Simulation summary

According to HSE06@PBE, In3AlGaP5 in Cm has a calculated bandgap of 1.64 eV.
According to HSE06@PBE, a 2H-Si0.5Ge0.5(10-10) slab (H-terminated 16.9 Å slab) (remark: doubtful: the k-mesh, or the interpolation on it, may be too coarse) has a calculated bandgap of 1.25 eV. Experiment gives Si0.5Ge0.5 (alloy, amorphous) an optical gap of 1.45 eV (film, hydrogenated a-Si,Ge:H, about 50 at.% Ge, glow discharge, Tauc plot).
According to HSE06@PBE, ordered Ga0.6Al0.4P in Cm has a calculated bandgap of 2.23 eV.
At the PBE0@PBE level, Cd3TeS2 in Cmc21 shows a calculated bandgap of 2.59 eV.
At the revPBE+D3 level, an isolated sheet of ordered InSe0.75S0.25 in C2/m (2 ML) shows a calculated bandgap of 1.29 eV.
At the HSE06@PBE level, a sheet of Ge2SiP3 in Cm (2 layers) shows a calculated bandgap of 1.41 eV.
At the HSE06@PBE level, a (110) film of CdZnTe2 (about 9 Å thick, with S for the outermost Te) shows a calculated bandgap of 1.80 eV.
At the r2SCAN+D3(BJ) level, a sheet of Sn2SeS3 shows a calculated bandgap of 1.60 eV.
According to PBE+D4, a wurtzite GaAs(11-20) slab in P63mc (d_slab = 8.0 Å) has a calculated bandgap of 1.44 eV. Measurements on bulk GaAs (phase not stated) find a band gap of 1.4 eV (n+ layer, rounded value).
At the revPBE level, ScTiB4 in Immm shows a calculated bandgap of 0.00 eV.
At the GLLB-SC level, CdS in P63/mmc shows a calculated bandgap of 1.59 eV. In the lab, CdS (phase not stated) shows a band gap of 2.4 eV (bulk crystal).
At the GGA-PBEsol level, ZnPd2Ti in P4/mmm shows a calculated bandgap of 0.00 eV.
At the optB88-vdW level, an isolated sheet of PtPdAsI in R3m (1L) shows a calculated bandgap of 0.00 eV.
According to HSE06, Ba2Sr2MoRuO8 in Amm2 has a calculated bandgap of 0.84 eV.
According to GGA-PBEsol, the (100) surface of Au3In in I4/mmm (4.1 Å film) has a calculated bandgap of 0.00 eV.
At the GGA-PBE level, AgPS3 in C2/m shows a calculated bandgap of 1.31 eV.
According to SCAN, the (111) surface of antifluorite Li2Se in Fm-3m (6.9 Å film) has a calculated bandgap of 3.75 eV.
At the revPBE level, AlCu in R-3m shows a calculated bandgap of 0.00 eV. When AlCu (body-centered orthorhombic) is measured, the band gap is 0 eV (metallic, no gap).
At the r2SCAN+rVV10 level, BaSrTi2O6 in P4/mmm shows a calculated bandgap of 2.18 eV. Experiment gives Ba0.5Sr0.5TiO3 (alloy, Pm-3m) an optical gap of 3.2 eV (film, spin-coated at 8000 rpm on Si(100), annealed 850 C, reflectance Tauc plot).
According to HSE06, InAl2As3 in Cmc21 has a calculated bandgap of 2.06 eV.
According to LDA, an isolated sheet of ordered GaTe0.5Se0.5 in P3m1 (1L) has a calculated bandgap of 1.25 eV. In experiments on GaTe0.5Se0.5 (alloy, monoclinic, C2/m), the band gap is 1.8 eV (nanostructure, photoluminescence).
According to LDA, a sheet of Sb2Se3 in Pnma (1 layer) has a calculated bandgap of 0.71 eV. Measurements on bulk Sb2Se3 (orthorhombic, Pnma) find a band gap of 1.2 eV.
According to GGA-PBEsol, Ga3Sc2AlN6 in P31m has a calculated bandgap of 2.45 eV.
According to HSE06@PBE, rhombohedral WS2 has a calculated bandgap of 1.35 eV. In the lab, it shows an optical gap of 2.07 eV (3R).
According to LDA, an isolated sheet of TiZnO2Cl2 has a calculated bandgap of 2.02 eV.
According to PBE+D3(BJ), an isolated sheet of ordered SnSe0.25S1.75 in P3m1 (1L) has a calculated bandgap of 1.36 eV.
At the WC level, HfTa2Si6 in C222 shows a calculated bandgap of 0.00 eV.
According to HSE06, an isolated sheet of InBi2SbTe6 in Pm (2 ML) has a calculated bandgap of 0.44 eV.
According to GGA-PBEsol, Tl2Au in I4/mcm has a calculated bandgap of 0.00 eV. Experimentally, it has a band gap of 0 eV (CuAl2 type (C16), metastable, a metal, no gap).
According to HSE06@PBE, 3R-MoTe2 in R3m has a calculated bandgap of 1.11 eV. When MoTe2 (phase not stated) is measured, the band gap is 1.0 eV (approximate).
At the GGA-PBEsol level, ordered PbSe0.5Te0.5 in Cm shows a calculated bandgap of 0.42 eV. As measured, PbSe0.5Te0.5 (alloy, Fm-3m) has a band gap of 0.3 eV (300 K, optical gap).
According to HSE06@PBE, a sheet of PbSn3O4 in Amm2 (2 layers) has a calculated bandgap of 1.76 eV.